HSE06 hybrid DFT gives BaO3 (space group Aea2) (at 7.5 GPa) (remark: without LO-TO splitting) an ω_max(Γ) of 997 cm^-1.
PET-OMAD-S (machine-learned potential) predicts that Cl1 Cs1 (space group P63/mmc) has an atomic volume of 40.7 Å3/atom. In the lab, Cl1 Cs1 (Pm-3m) shows a volume of 34.84 Å³/atom (diffraction).